[HSE06] InAs [#136], (001) surface, t_film = 8.6 Å: electron affinity χ = 4.13 eV; vs measured: InAs (F-43m): electron affinity = 4.9 eV
[HSEsol] Cs2NaScH6, thin film exposing the (110) face, thickness ≈ 9 Å, F substituted for the outermost H: electron affinity χ = 1.86 eV
[r²SCAN] AgOF [#12], (010) surface, t_film = 4.8 Å: electron affinity χ = 5.51 eV
[mBEEF] SrO3 [#41], (100) surface, t_film = 14.7 Å: electron affinity χ = 1.29 eV